Computed values

Fr3KBrCl3 in Amm2 by DFT-HSE06 => enthalpy of formation -1.96 eV/atom
hexagonal Ge3Ta2Zr3 in P63/mcm, substitutional niobium impurity at the zirconium site, 1 in 12 by DFT-HSE06 => average DOS within approximately ±0.4 eV of the Fermi level 0.439 states/eV per atom
rhombohedral OTl2 in R-3m by r2SCAN+rVV10 => reciprocal of the direction-averaged inverse hole effective mass 0.229 m0
trigonal Se3Te5Zn8 in P3m1, substitutional antimony impurity at the selenium site (site 3 of 3), 1 in 9 by DFT-HSE06 => calculated HOMO-LUMO energy gap ΔEHL 0.000 eV
trigonal Bi2SnZr6 in P31m, neutral missing zirconium atom (4-fold site), 27-atom cell, from the pure elements by DFT-r2SCAN => defect formation enthalpy ΔHf 0.86 eV
rhombohedral CuSiSr2 in R3m, (11-20) surface plane, 10.4 Å film by r2SCAN+SOC => workfunction 2.83 eV
tetragonal AuGe2Zr in P4/mmm, neutral missing zirconium atom, 32-atom cell by DFT-r2SCAN => mean outward displacement of first-shell atoms from the defect site -0.130 angstrom, max. displacement of host atoms 0.158 angstrom
hexagonal AlCuEr in P-62m by DFT-r2SCAN => volume 18.5 A^3/atom
tetragonal AsLaPdRhSb in P4/nmm by DFT-PBEsol (remark: without LO-TO splitting) => highest Γ-point phonon frequency 262 cm^-1
rhombohedral I6Na2Te in R-3 by rVV10 => bulk elastic modulus 15 GPa
NaRuBi2O6 in P21/c by DFT-HSE06 (remark: not the ground state) => largest local spin magnetic moment μ_spin 1.794 μ_B
Pt3Sn in P63/mmc, (10-10) surface, 9.8 Å film by MS-PBEl => average DOS within approximately ±0.2 eV of the Fermi level 0.875 states/eV per atom
hexagonal C2SbSnZr4 in P-6m2, (11-20) surface plane, 6.7 Å film by DFT-r2SCAN => surface energy γ 1.80 J/m2
monoclinic In4S3Se5 in Cm by HSE06+D3(BJ) => average electron effective mass 0.21 m0
cubic Ba4O12Sn3Sr in Im-3m, neutral interstitial barium, 40-atom cell, from the pure elements by r2SCAN+SOC (remark: doubtful: it includes the strain energy of another functional's geometry) => defect formation enthalpy ΔHf -0.10 eV
BaRhCu2 in R-3m, (11-20) surface, 8.5 Å film by DFT-r2SCAN => avg. NN distance rNN 2.586 angstrom, extent of the slab's atomic coordinates along the surface normal 6.745 angstrom, minimum atomic pair distance r_min 2.429 angstrom
orthorhombic Al5GeRu4 in Cmmm by DFT-r2SCAN => average DOS within approximately ±0.4 eV of the Fermi level 0.194 states/eV per atom, Ru2Al3–Ru2Ge3 mixing energy (I4/mmm endmembers as reference) -16.97 meV per atom
CF2Y2, (11-20) thin film, about 7 Å thick (on the ordered crystal's own axes) by optB88-vdW => calculated energy band gap 1.14 eV
monoclinic MgSe2 in C2/m, (1 0 0) surface plane, 9.2 Å film by MS0 => EA 4.89 eV
hexagonal CCaFO3Rb in P-6m2, (11-20) surface plane, 10.2 Å film by DFT-PBEsol => calculated lowest direct bandgap 4.087 eV
MgHfSn2 in R-3m, (10-10) surface, 3.8 Å film by DFT-r2SCAN => workfunction 4.15 eV
tetragonal Al4Ge2La2Ni in I4/mmm, substitutional strontium impurity at the lanthanum site, 1 in 8 by DFT-PBEsol (remark: doubtful: it relaxed to a cell whose proportions differ from the given one's by over 8%) => ΔE_sub 0.69 eV
tetragonal Au6CuPd in P4/mmm, neutral gold on the copper site, 32-atom cell by DFT (LDA) => average DOS within approximately ±0.4 eV of the Fermi level 0.307 states/eV per atom
trigonal MoSe2Te2Ti in P3m1, substitutional arsenic impurity at the selenium site (next to 3 Ti), 1 in 8 by r2SCAN+rVV10 => a-axis lattice constant 3.515 angstrom, average distance from the impurity site to the 3 nearest atoms 2.495 angstrom, change in average atomic volume -0.751 %
Sn4PtS3Se7 in Cm, sheet, 2 layers by r2SCAN+rVV10 => cleaving energy 0.31 J/m2
tetragonal AuHf4Ir in P4/mmm, (1 1 0) surface plane, 6.8 Å film by DFT-HSE06 (remark: doubtful: it includes the strain energy of another functional's geometry) => surface energy γ 1.97 J/m2
trigonal Ta3TiV8 in P3m1, neutral missing vanadium atom (site 1 of 4), 36-atom cell by DFT-r2SCAN => average DOS within approximately ±0.4 eV of the Fermi level 1.228 states/eV per atom
hexagonal Rh3V in P63/mmc by r2SCAN+rVV10 => enthalpy of formation -0.43 eV/atom
LuPb2 in I4/mmm by DFT-r2SCAN => a-axis lattice constant 3.898 angstrom, c 11.04 angstrom, ρ_calc 11.66 g/cm³, avg. NN distance rNN 3.283 angstrom, minimum atomic pair distance r_min 3.283 angstrom; vs lab value: a = 3.706, c = 13.12 Å (diffraction)
tetragonal Pd12SbSc3 in P4/mmm, neutral scandium on the palladium site (site 4 of 5), 32-atom cell by DFT-PBEsol => average DOS within approximately ±0.4 eV of the Fermi level 0.331 states/eV per atom
Fe2Co in I4/mmm, (110) surface, 9.9 Å film by DFT-HSE06 => calculated energy band gap 0.00 eV
hexagonal GeNiTi in P-62m, substitutional zinc impurity at the nickel site, 11.1% Zn by DFT (LDA) (remark: doubtful: the average over energy may be far from the value at the Fermi level itself, and can even change the other way) => average DOS within approximately ±0.4 eV of the Fermi level 0.711 states/eV per atom